Simulation summary

Nb2P2SeS (C2) by r²SCAN (remark: doubtful: the average over energy may be far from the value at the Fermi level itself, and can even change the other way) -> density of states within about 0.4 eV of the Fermi energy 0.455 states/eV per atom
Nb2AlC MAX phase (P63/mmc), (11-20) surface, 6.2 Å film by PBEsol -> WF 3.64 eV
ZrSSe (P3m1), ultrathin sheet, 4 layers by PET-OMAD-S+D3(BJ) (machine-learned potential) -> cleavage energy 0.75 J/m^2
NbPt2Si3 (Pmc2_1), As replacing Si (next to 1 Nb, 5 Pt and 2 Si), 1 in 12 by PET-OMat-S (machine-learned potential) -> ΔE_sub 0.69 eV
Ga2Al2SbAs3 (Amm2), neutral As-site vacancy (site 2 of 2), 48-atom cell by PBEsol -> calculated largest energy gap near the Fermi level 0.360 eV, calculated highest occupied to lowest unoccupied eigenvalue gap 0.000 eV
PbSnSeTe (R3m), (11-20)-oriented surface, 8.8 Å film by PBEsol -> IP 4.61 eV
CaF2 (Fm-3m) by LDA -> mean atomic volume 12.7 Å³/atom [experiment: volume = 13.50 Å³/atom (100 K, diffraction)]
Si3CGe2 (P3m1), under +2.25% of biaxial strain in the (0001) plane (on the ordered crystal's own axes) by PW91 -> density of states within about 0.4 eV of the Fermi energy 0.113 states/eV per atom
GaS (R-3m), sheet, 3 layers by PBE+D3(BJ) -> conduction band minimum below the vacuum level 4.00 eV
germanium oxide (GeO2) (P4_32_12), (100)-oriented surface, 5.0 Å film by vdW-DF-cx -> conduction band minimum below the vacuum level 5.21 eV
PdNiGeSi (Pmm2), (110)-oriented surface, 4.6 Å film by r²SCAN (remark: doubtful: it includes the strain energy of another functional's geometry) -> surface energy γ 0.79 J/m^2
In2GaNAs2 (Imm2), (100) surface, 3.8 Å film by PET-OMAD-S (machine-learned potential) -> surface energy γ 0.39 J/m^2